Calculated properties

formula, space group, theory, result, experimental value
Rb2Te3, "Cmc21, #36", hybrid DFT (HSE06), theoretical least direct gap 1.20 eV, -
CaSnO3, Pnma, r2SCANh, theoretical least direct gap 4.29 eV; theoretical band gap with spin-orbit coupling 4.18 eV; density 5.60 g/cm³; energy above competing phases -28 meV/atom, "band gap = 4.4 eV (powder, diffuse reflectance), density = 5.572 g/cm³ (perovskite type, X-ray cell volume)"
Cd2AsBr2, "P21/c, #14", hybrid DFT (HSE06), theoretical least direct gap 2.07 eV, -
K4As2O7Br2, C2, hybrid DFT (HSE06), theoretical least direct gap 3.19 eV, -
Li3Mg5SnBi3, "R3m, #160", hybrid DFT (HSE06), theoretical least direct gap 0.94 eV; density 4.75 g/cm³; energy above competing phases 4 meV/atom, -
WF3, "R-3c, #167", r2SCAN+U, theoretical least direct gap 3.87 eV, -
PbS, "Cmcm, #63", hybrid DFT (HSE06), theoretical least direct gap 1.68 eV, "PbS (rocksalt, Fm-3m): smallest direct gap = 0.41 eV (300 K, direct)"
BaSrZrTiN4, P4mm, DFT (r2SCAN), theoretical least direct gap 1.13 eV, -